DFT results

| compound | symmetry | case | theory | remark | result | measured |
|---|---|---|---|---|---|---|
| O⁻ production by DEA to gas-phase ReO3(OH) with ReO2(OH) as the neutral fragment | - | - | PBE0-D3(BJ)//ωB97X-D3(BJ) | not checked against measurements | thermochemical reaction threshold ΔE(0 K) 4.53 eV | - |
| gas-phase reaction GeBr4 + H2S → GeBr3(SH) + HBr | - | - | transition-state theory on CCSD(T)//PBE0-D3(BJ) | not checked against measurements; the barrier from the reactants' complex may be much higher | log10(k′/s⁻¹), with k′ the pseudo-first-order rate constant at 100 Pa co-reactant and 200 °C -12.4; log10(k′/s⁻¹), with k′ the pseudo-first-order rate constant at 100 Pa co-reactant and 300 °C -9.6; log10(k′/s⁻¹), with k′ the pseudo-first-order rate constant at 100 Pa co-reactant and 400 °C -7.7 | - |
| underdense amorphous InGaZnO4 of density 5.53 g/cm³ | - | O atom (bonded to 1 In and 2 Ga; 2.97 Å from the defect) at an O vacancy holding one H (charge +1; as H on metal; the missing O was bonded to 1 In and 2 Ga; nearest metals Ga at 1.7 Å, In at 2.2 Å, Ga at 2.5 Å, Zn at 3.0 Å and Ga at 3.5 Å) | LAK on r²SCAN geometries | such values missed their lab check; a learned potential made the glass | ¹⁷O quadrupolar coupling constant C_Q 3.54 MHz | - |
| isolated neutral Pd–Ba diatomic system | - | lowest electronic state found, head-on collision, by centre-of-mass energy | scalar-relativistic ωB97M-V | not checked against measurements | minimum internuclear distance at a collision energy of 1 eV 1.946 Å; minimum internuclear distance at a collision energy of 3 eV 1.852 Å; minimum internuclear distance at a collision energy of 10 eV 1.677 Å; minimum internuclear distance at a collision energy of 30 eV 1.468 Å; minimum internuclear distance at a collision energy of 100 eV 1.212 Å; minimum internuclear distance at a collision energy of 300 eV 0.981 Å | - |
| wurtzite GaN | P63mc | H-N pair (H(i)–N(i)), charge +1, spin 1/2, about C1 symmetry, nucleus: Ga with 4 N at 1.89 to 1.99 Å, 2.73 Å from the atom with the most spin | r²SCAN on HSE06 geometries | the isotropic part lacks core polarization; in a test radical the isotropic part was over 25% off the all-electron value | ⁶⁹Ga isotropic hyperfine coupling 80.1 MHz; ⁶⁹Ga anisotropic hyperfine parameter b (A∥ = a + 2b) 14.8 MHz | - |
| polar orthorhombic (Pca21) Hf0.5Zr0.5O2 with Te on 3.12% of the cation sites | - | stress-free, one quasi-random Zr16Hf15TeO64 cell, uniform polarization reversal with the polar and spacer layers swapping roles | DFT (r2SCAN) | not checked against measurements; another path to the same state is lower | switching barrier Eb 68.6 meV per formula unit | - |
| 2×1-reconstructed Si(001), otherwise H-terminated | - | reaction AsH2* + H* → AsH* + H2(g) (elimination from an adsorbed fragment; the group's H leaves with the other site's H) at the two atoms of one dimer (Ge-AsH2 and Ge-H), 2.36 nm² cell | HSE06-D3(BJ)//r²SCAN+rVV10 | not checked against measurements; a spin crossing wasn't calculated; the path's product lies well above the lowest | activation energy of the reverse reaction starting from the adsorbed products 0.07 eV | - |
| amorphous In-Ga-Zn oxide (In:Ga:Zn = 5:1:3) | - | In atom (bonded to 5 O; 3.51 Å from the defect) at interstitial H (charge +1; as a hydroxyl; nearest metals Zn at 2.4 Å, In at 2.6 Å, Ga at 2.6 Å, In at 2.8 Å and In at 3.1 Å) | DFT (r2SCAN) | such values missed their lab check, which had only other elements; a learned potential made the glass | ¹¹⁵In quadrupolar coupling constant C_Q -166 MHz; quadrupolar asymmetry 0.44 | - |
| gas-phase reaction SnI4 + HF → SnFI3 + HI | - | - | ωB97M(2)//PBE0-D3(BJ) | not checked against measurements; the barrier from the reactants' complex may be much higher | one-step enthalpic barrier at 298 K, measured from the isolated reactants 94.0 kJ/mol | - |
| Cl⁺ fragment ion production via e⁻ + WClBr2 → WBr2 + Cl⁺ + 2e⁻ in the gas phase | - | - | CCSD(T)//ωB97X-D3(BJ) | not checked against measurements | thermochemical reaction threshold ΔE(0 K) 17.26 eV | - |
| rutile-phase TiO2 doped substitutionally with 1 La in place of Ti and interstitially with 1 H per 16 formula units | - | lowest arrangement found, stress-free, space group P1, the ideal rutile cell's axes a ≤ b | DFT-LDA | the same calculation in r2SCAN+rVV10 missed its lab check; the rutile cell is partly reconstructed; the rutile cell can't hold a distortion that may lower it; the cell is polar, so this may be a frozen ferroelectric's response; undoped rutile TiO2 comes out much too soft | polar soft-mode frequency ωSM along a 120 cm⁻¹; soft phonon frequency for polarization along b 52 cm⁻¹; frequency of the soft mode polarized along c 84 cm⁻¹; soft-mode fraction of the ionic dielectric tensor component ε_ion,aa 0.15; fractional soft-mode contribution to ε_ion along b 0.21; soft-mode fraction of the ionic dielectric tensor component ε_ion,cc 0.19 | - |
| t-phase Hf0.5Zr0.5O2 (space group P42/nmc) with 6.25 cation% Ti | - | clamped to the polar phase's (111) plane at +2% biaxial strain, in its own lowest orientation, one quasi-random Hf15Zr15Ti2O64 cell | r²SCAN+rVV10 | the tetragonal cell is distorted, and is tetragonal only on average | average effective coordination number of Ti 5.0; average bond distance of Ti to its bonded neighbors 1.934 Å; average effective coordination number of Hf 6.1; average bond distance of Hf to its bonded neighbors 2.108 Å; average effective coordination number of Zr 6.7; average bond distance of Zr to its bonded neighbors 2.152 Å | - |
| 2H-MoS2 | P63/mmc | O on S's site next to a vacancy of S, 2H polytype, at the measured lattice, charge 0, C3v symmetry, atom: the defect's O, with 3 Mo as neighbours | DFT (r2SCAN) | - | highest single-atom vibrational wavenumber with all other atoms frozen 538 cm⁻¹; Einstein wavenumber along the intermediate principal axis (all other atoms fixed) 480 cm⁻¹; Einstein wavenumber along the softest principal axis (all other atoms fixed) 478 cm⁻¹ | - |
| the aqueous half-reaction [RuF2(OH)2(H2O)2] + H⁺ + e⁻ ⇌ [RuF2(OH)(H2O)3] | - | - | r²SCAN-D4/SMD//B3LYP-D4 with no outer waters | the same calculation in ωB97M-V/SMD missed its lab check; the method's mean absolute error on like measurements is 0.26 V | E°_red (vs. SHE) 0.05 V | - |
| amorphous HfO2 with 6.7 OH per 100 Å² of surface | - | full inhibitor layer of (dimethylamino)trimethylsilane (bound by SiMe3(NMe2) + H* → SiC3H9* + C2H7N), 1.19 nm² cell, 2.5 molecules per nm² | HSE06-D3(BJ)//r²SCAN+rVV10 | r2SCAN+rVV10 missed its lab check on layers' densities and losses; one patch of a glass that a learned potential made; sensitive to the site | reaction energy per molecule, averaged over the layer -1.05 eV; reaction energy of putting back the most weakly held molecule -0.93 eV | - |
| hP12-B2W | P63/mmc | - | rev-vdW-DF2 | - | cell volume per atom 9 Å³ per atom | volume = 8.91 Å³/atom (diffraction) |